DFT results

Calculations on orthorhombic MgAg2 in Cmcm (external pressure of 12 GPa) with GGA-PBEsol yield a N(E) within ~0.2 eV of EF of 0.295 states/eV per atom.

Calculations on monoclinic HfNbO4 in C2/m with r²SCAN yield a theoretical direct gap Eg,dir of 0.468 eV.

With PBE+D3(BJ), we obtain for trigonal InGaAlP3 in P3m1 ((11-20) in-plane biaxial strain of +2.25%, no out-of-plane cell relaxation) an effective mass of electrons of 0.10 m_e.

Calculations on RhCu in R-3m with PET-OMat-S (machine-learned potential) yield a V/N of 13 A^3/atom.

With GGA-PBEsol, we obtain for orthorhombic Ta2O5 in Cmmm (-1% (001) biaxial strain) a theoretical direct gap Eg,dir of 2.709 eV. Experimentally, unstrained Ta2O5 (Amm2) has a band gap of 4.0 eV (powder, diffuse reflectance).

With GGA-PBE, we obtain for trigonal CrMnBi2 in P-3m1 a V/N of 24 A^3/atom.

With GFN1-xTB (tight binding), we obtain for a sheet of WMoS4 (+2% uniaxial strain in its plane, at right angles to a shortest lattice vector) an effective mass of electrons of 0.47 m_e.

Calculations on body-centered cubic Al with EAM (force field) yield a V/N of 16 A^3/atom. In experiments on Al (Fm-3m), the volume is 16.41 Å³/atom (diffraction).

With GGA-PBEsol, we obtain for cubic Ta2MoIn in Fm-3m a theoretical bandgap of 0.0 eV.

With GGA-PBE, we obtain for monoclinic Sc2Ga3BN6 in Cm an average of the 4 shortest interatomic distances from the Ga site of 1.986 angstrom.

Calculations on orthorhombic GaAlO3 in Pmn21 with GGA-PBEsol yield a theoretical direct gap Eg,dir of 2.495 eV. Experiment gives GaAlO3 (alloy, R-3c) a band gap of 6.45 eV (film, XPS energy-loss onset).

Calculations on tetragonal LaGdCuO4 in I4mm (+1.5% (001) biaxial strain) with GGA-PBE yield a magnetization M of 1.0 μB per atom.

With LDA, we obtain for rock-salt ZrN in Fm-3m an elastic modulus C44 of 125.6 GPa, a Poisson's ratio νH in the Hill approximation of 0.255, a vL (polycrystal) of 8.241 km s⁻¹, an isotropic aggregate VS of 4.726 km s⁻¹ and an elastic Debye temperature θD of 689.5 K. Measurements on ZrN (Fm-3m) find a C44 of 138 GPa (295 K, neutron scattering), a Poisson's ratio of 0.25 and a Debye temperature of 515 K (calorimetric, heat capacity).

Calculations on tetragonal RuO2 in P42/mnm (-1.2% (001) biaxial strain) with r²SCAN yield a N(E) within ~0.2 eV of EF of 0.470 states/eV per atom.

With PET-MAD-S 1.6 (machine-learned potential), we obtain for cubic AlB3P4 in P-43m (under uniaxial strain of +1% in the [111] direction) a V/N of 14 A^3/atom.

With GGA-PBEsol, we obtain for 2H-InAs a ⟨dNN⟩ of 2.636 angstrom, an a of 4.298 angstrom, a c lattice constant of 7.063 angstrom and an average of the 4 shortest interatomic distances from the In site of 2.638 angstrom. Measurements on it find a = 4.274 Å (wurtzite).

With GGA-PBEsol, we obtain for cubic Si3N4 (+1.2% (001) biaxial strain) a D_calc of 3.949 g/cc, a ⟨dNN⟩ of 1.812 angstrom, a smallest first-neighbour distance of nitrogen of 1.787 angstrom, a longest N–X distance (X = first-shell neighbor) of 1.899 angstrom and a strain component in the direction normal to (001) of -0.864 %. When unstrained Si3N4 (γ, spinel, Fd-3m) is measured, the density is 4.03 g/cm³.

Calculations on Li2AgSn in F-43m (at 5 GPa) with TPSS yield a N(E) within ~0.2 eV of EF of 0.241 states/eV per atom and an avg. Fermi velocity vF of 10.76 10⁵ m/s.

Calculations on orthorhombic Ta2W3CN4 in Amm2 (under uniaxial strain of +1% in the [001] direction) with optB88-vdW yield a N(E) within ~0.2 eV of EF of 0.335 states/eV per atom.

Calculations on triclinic Li5Fe2Ni3O10 in P-1 with PBE+U yield a V/N of 9 A^3/atom.

Calculations on trigonal LaLuO3 in P3m1 (+4.5% [0001]/[1-100] shear strain) with GGA-PBE (remark: without LO-TO splitting) yield a highest-frequency Γ mode without LO–TO splitting of 515 cm^-1.

With GGA-PBE, we obtain for monoclinic In5GaAs6 in Cm a heat of formation of -0.2 eV per atom.

With LDA, we obtain for hexagonal ZnSnN2 in P-6m2 a V/N of 14 A^3/atom.

Calculations on monoclinic Si2CGe in Cm (-1.2% (010) biaxial strain) with GGA-PBE yield a V/N of 15 A^3/atom.